Simulation summary

In the lab, HBr (Cmc21) at ambient pressure shows a volume of 23.36 Å³/atom (diffraction). hydrogen bromide phase III (at 0.5 GPa) was studied in r²SCAN+D3(BJ), where its volume equals 20.8 Å³/atom.
Nb3V3C5N [P4/mmm] was studied in PBEsol+DMFT, where its largest lasting moment of a d shell in the paramagnet equals 1.026 μB, its largest instantaneous moment of a d shell equals 2.001 μB and its mass enhancement of the quasiparticles equals 1.604.
Within r2SCAN, LuHfPd2 [Pm] is found to have a density of 12.08 g/cm³, a mean distance to the nearest neighbour of 2.764 Å, a mean distance from Lu to its 7 nearest neighbours of 2.863 Å and a mean distance from Hf to its 7 nearest neighbours of 2.852 Å.
MgHgMo2N4 [P-3m1] was studied in PET-OMat-S (machine-learned potential), where its formation energy equals -0.38 eV/atom.
Mg2Zn3STe4 [R3m] was studied in r2SCAN, where its calculated band gap equals 1.14 eV.
Within r2SCAN, GaAl2P3 [Imm2] (+1% uniaxial strain along [100]) is found to have a lattice constant a of 3.905 Å, a lattice constant b of 11.59 Å, a lattice constant c of 5.438 Å, a density of 2.922 g/cm³, a mean distance to the nearest neighbour of 2.367 Å and a shortest distance from Al to its first shell of neighbours of 2.366 Å.
Within HSE03, CdSn3Se4 [P4/mmm] (+1.5% shear strain between [100] and [001]) is found to have a density of states within about 0.2 eV of the Fermi level of 0.058 states/eV per atom, an energy relative to the unstrained cell of 0.338 meV/atom and a shear stress of 0.272 GPa.
Ca4Ni [Pm-3m] was studied in HSE06, where its lowest optical phonon at the zone centre (negative if imaginary) equals 72.83 cm⁻¹.